Calculated properties

Within DFT (r2SCAN), Nd$_{2}$Mn$_{3}$Cu$_{9}$As$_{7}$ in P$\bar{6}$, No. 174 is found to have a shear modulus of 45 GPa and a Young's modulus of 117 GPa.

magnesite (MgCO3) in R-3c was studied in DFT (r2SCAN), where its shear modulus equals 72 GPa and its Young's modulus equals 179 GPa. When it is measured, the shear modulus is 68 GPa (Voigt-Reuss-Hill average of ultrasonic constants) and the Young's modulus is 169.7 GPa (magnesite).

Within DFT (r2SCAN), BaSr$_{2}$IrO$_{5}$ in Immm, No. 71 is found to have a shear modulus of 62 GPa and a Young's modulus of 159 GPa.

Within DFT (r2SCAN), U$_{2}$Co$_{2}$In in P4/mbm, No. 127 is found to have a shear modulus of 22 GPa and a Young's modulus of 62 GPa.

B20 OsSi was studied in DFT (r2SCAN), where its shear modulus equals 88.1 GPa and its Young's modulus equals 234 GPa.

Within DFT (r2SCAN), CaAu3In3 in Pmmn is found to have a shear modulus of 18 GPa and a Young's modulus of 50 GPa.

Sc3Au4Al7 in C2/m was studied in DFT (r2SCAN), where its shear modulus equals 54 GPa and its Young's modulus equals 141 GPa.

Within DFT (r2SCAN), Nb$_{5}$B$_{6}$ in Cmmm, No. 65 is found to have a shear modulus of 214 GPa and a Young's modulus of 511 GPa.

Within r2SCAN+rVV10, trirutile ZnTa$_{2}$O$_{6}$ is found to have a shear modulus of 91 GPa and a Young's modulus of 238 GPa.

enargite-type Cu$_{3}$PS$_{4}$ was studied in DFT (r2SCAN), where its shear modulus equals 39 GPa and its Young's modulus equals 102 GPa.

Within r2SCAN+rVV10, HfZrO4 in P21/c is found to have a shear modulus of 103 GPa and a Young's modulus of 268 GPa.

Within r2SCAN+rVV10, Li4Hg3Pb in P4/mmm is found to have a shear modulus of 20 GPa and a Young's modulus of 51 GPa.

Within DFT (r2SCAN), Y$_{4}$Ga$_{3}$Ge in Pmm2, No. 25 is found to have a shear modulus of 53 GPa and a Young's modulus of 129 GPa.

TaNi$_{5}$Zn$_{2}$ in P4/mmm, No. 123 was studied in DFT (r2SCAN), where its shear modulus equals 80 GPa and its Young's modulus equals 211 GPa.

Within r2SCAN+U, V2GdK2RbO8 in P-3m1 is found to have a shear modulus of 28 GPa and a Young's modulus of 71 GPa.

BaZnPb in P6$_{3}$/mmc, No. 194 was studied in r2SCAN+rVV10, where its shear modulus equals 27 GPa and its Young's modulus equals 64 GPa.

Within DFT (r2SCAN), Zr3RhO in Cmcm is found to have a shear modulus of 76 GPa and a Young's modulus of 197 GPa.

CdI2-type SnSe$_{2}$ was studied in r2SCAN+rVV10, where its shear modulus equals 20 GPa and its Young's modulus equals 49 GPa.

Pd$_{5}$GaBi in P4/mmm, No. 123 was studied in DFT (r2SCAN), where its shear modulus equals 48 GPa and its Young's modulus equals 130 GPa.

FeIrO$_{4}$ in I4$_{1}$md, No. 109 was studied in r2SCAN+U, where its shear modulus equals 89 GPa and its Young's modulus equals 236 GPa.

Within DFT (PBEsol), Y$_{10}$In$_{3}$Bi$_{3}$ in P$\bar{6}$2m, No. 189 is found to have a shear modulus of 41 GPa and a Young's modulus of 100 GPa.

Within r2SCAN+rVV10, TiCuSn in P6$_{3}$mc, No. 186 is found to have a shear modulus of 58 GPa and a Young's modulus of 147 GPa.

Within DFT (r2SCAN), Ti$_{5}$NbC$_{3}$ in C2/m, No. 12 is found to have a shear modulus of 119 GPa and a Young's modulus of 299 GPa.

AgZn$_{2}$InTe$_{4}$ in I$\bar{4}$2m, No. 121 was studied in r2SCAN+rVV10, where its shear modulus equals 18 GPa and its Young's modulus equals 49 GPa.

BiPtTe in Pmn2$_{1}$, No. 31 was studied in r2SCAN+rVV10, where its shear modulus equals 30 GPa and its Young's modulus equals 81 GPa.

Within r2SCAN+rVV10, Na2MgSnTe4 in C2 is found to have a shear modulus of 11 GPa and a Young's modulus of 26 GPa.

TbTiO$_{3}$F in C2/m, No. 12 was studied in DFT (r2SCAN), where its shear modulus equals 43 GPa and its Young's modulus equals 111 GPa.

Within DFT (r2SCAN), Sc5N4 in R-3m is found to have a shear modulus of 89 GPa and a Young's modulus of 223 GPa.

Within DFT (r2SCAN), Zr$_{2}$Au$_{2}$In in P4/mbm, No. 127 is found to have a shear modulus of 46 GPa and a Young's modulus of 124 GPa.

Within r2SCAN+rVV10, padmaite (BiPdSe) is found to have a shear modulus of 32 GPa and a Young's modulus of 87 GPa.

chalcopyrite CuBSe$_{2}$ was studied in DFT (r2SCAN), where its shear modulus equals 54 GPa and its Young's modulus equals 137 GPa.

Within r2SCAN+U, Cu$_{3}$Nb$_{2}$O$_{8}$ in P$\bar{1}$, No. 2 is found to have a shear modulus of 55 GPa and a Young's modulus of 143 GPa.